Computed values

Crystal & Symmetry & System & observed & Method & Remark & Result \\
\hline
Ba3Sb2O & Pbam & Pb substituting for Sb (site 2 of 2), 1 in 16 & - & hybrid DFT (HSE06) & doubtful & substitution energy 1.5 eV \\
Y$_2$IrGe & No. 11 & (010) facet, d$_{slab}$ = 8.2 Å & - & hybrid DFT (HSE06) & - & average DOS within approximately ±0.2 eV of the Fermi level 0.492 states/eV per atom \\
AgHg$_2$GaS$_2$Se$_2$ & No. 8 & - & - & SevenNet-0 (machine-learned potential) & - & V/N 27 Å³ per atom \\
Sn5Ge4Si7 & Pm & - & - & DFT-PBEsol & - & formation energy 0.1 eV/atom \\
CaZrP & No. 129 & (100) facet, d$_{slab}$ = 6.2 Å & - & DFT (LDA) & doubtful: it includes the strain energy of another functional's geometry & specific surface energy 1.5 J/m2 \\
ordered Cd$_{0.6}$Zn$_{0.4}$Se$_{0.4}$Te$_{0.6}$ & No. 44 & (100) facet, d$_{slab}$ = 4.3 Å & - & HSE12s & - & electron affinity (EA) 3.3 eV \\
ZrIrP & P-62m & - & - & DFT-PBEsol & - & V/N 15 Å³ per atom \\
Ti$_5$GaSb$_2$ & No. 140 & (101) facet, d$_{slab}$ = 9.2 Å & - & hybrid DFT (HSE06) & - & calculated VBM–CBM gap 0.0 eV \\
YPd$_5$Te & No. 123 & Gd-on-Y substitution (GdY), 1 out of 4 & - & DFT-PBEsol & - & average DOS within approximately ±0.4 eV of the Fermi level 0.359 states/eV per atom; electron spin polarization in an energy window around E$_F$ -0.05 %; net spin magnetization integrated over the cell 7.06 μ_B; max. atomic spin moment m$_s$ 6.969 μ_B \\
Mg2ZnN2 & C2/m & (100) surface, 18.5 Å film & - & BEEF-vdW & doubtful: it includes the strain energy of another functional's geometry & specific surface energy 1.1 J/m2 \\
fluorite calcium difluoride & - & Zn-on-Ca substitution (ZnCa), 1 out of 8 & undoped CaF2 (Fm-3m): band gap = 12.0 eV (298 K) & mBEEF & - & calculated largest energy gap near the Fermi level 7.352 eV; calculated E$_{LUMO}$ − E$_{HOMO}$ 7.352 eV \\
Co$_2$AuS$_4$ & No. 141 & Cu-on-Au substitution (CuAu), 1 out of 4 & - & r2SCAN+rVV10 & - & average DOS within approximately ±0.4 eV of the Fermi level 0.425 states/eV per atom \\
Ba$_5$B$_4$O$_{10}$F$_2$ & No. 15 & Be-on-B substitution (BeB) (site 2 of 2), 1 out of 8 & - & r2SCAN+D3(BJ)-ATM & - & calculated largest energy gap near the Fermi level 3.732 eV; calculated E$_{LUMO}$ − E$_{HOMO}$ 1.533 eV \\
Sc2ZrN3 & P-3m1 & (10-10) surface, 13.8 Å film & - & HSE12s & - & calculated VBM–CBM gap 0.0 eV \\
LaSc$_5$Al$_4$ & No. 123 & Sr-on-La substitution (SrLa), 1 out of 4 & - & DFT (r2SCAN) & - & substitution energy 1.0 eV \\
ilmenite iron titanium trioxide & - & - & - & hybrid DFT (HSE06) & - & magnetic moment per atom 0.8 μ_B/atom \\
IrCo$_2$Al & No. 123 & (110) facet, d$_{slab}$ = 7.4 Å & - & MACE-MPA-0 (machine-learned potential) & - & specific surface energy 2.2 J/m2 \\
Li2ZrO3 & Cmmm & (100) surface, 4.2 Å film & - & hybrid DFT (HSE06) & - & VBM depth below vacuum 6.8 eV \\
CoPt$_4$Cu$_5$ & No. 2 & (100) facet, d$_{slab}$ = 8.5 Å & - & MACE-MPA-0 (machine-learned potential) & - & specific surface energy 1.6 J/m2 \\
Hf5NbRh4 & P4/mmm & (110) surface, 9.3 Å film & - & vdW-DF2 & - & average DOS within approximately ±0.2 eV of the Fermi level 0.888 states/eV per atom \\
Zr$_6$In$_2$N & No. 225 & - & - & hybrid DFT (HSE06) & doubtful: it includes the strain energy of another functional's geometry & formation energy -0.6 eV/atom \\
ordered In$_{0.8}$Ga$_{0.2}$As & No. 160 & (11$\bar{2}$0) facet, d$_{slab}$ = 6.4 Å & In0.8Ga0.2As (alloy, zinc blende, F-43m): band gap = 0.55 eV (film, 77 K, photoluminescence) & DFT (r2SCAN) & - & calculated direct band gap 1.018 eV \\
Zr$_3$RhCu$_2$Al$_3$ & No. 157 & - & - & DFT (r2SCAN) & - & lattice parameter along the a axis 6.565 Å; lattice constant c 4.046 Å \\
Ta$_3$W$_2$C$_5$ & No. 71 & (010) facet, d$_{slab}$ = 6.6 Å & - & r2SCAN+D3(BJ) & doubtful: it includes the strain energy of another functional's geometry & specific surface energy 2.0 J/m2 \\
Ba$_5$Bi$_2$O$_2$ & No. 12 & (001) facet, d$_{slab}$ = 15.5 Å & - & hybrid DFT (HSE06) & - & calculated direct band gap 1.348 eV \\
Cs$_2$IrFCl$_5$ & No. 107 & (100) facet, d$_{slab}$ = 3.6 Å & - & hybrid DFT (HSE06) & - & electron affinity (EA) 5.1 eV \\
ScIn$_3$Cr$_2$O$_{12}$ & No. 38 & - & - & evGW0@PBEsol & - & calculated VBM–CBM gap 4.1 eV \\
IrBiO$_4$ & No. 14 & (001) facet, d$_{slab}$ = 11.0 Å & - & r2SCAN+D3(BJ) & - & work function Φ 5.3 eV \\
AgAl3 & P4/nmm & (110) surface, 8.1 Å film & - & DFT-PBEsol & - & work function Φ 4.5 eV \\
Zr2IrGa3 & R-3m & - & - & DFT (r2SCAN) & - & average DOS within approximately ±0.4 eV of the Fermi level 0.590 states/eV per atom \\
aluminium & No. 139 & - & - & BEEF-vdW & - & average DOS within approximately ±0.4 eV of the Fermi level 0.390 states/eV per atom \\
Li$_2$TeI$_6$ & - & sheet & - & PBEsol+D3 & - & VBM depth below vacuum 6.4 eV \\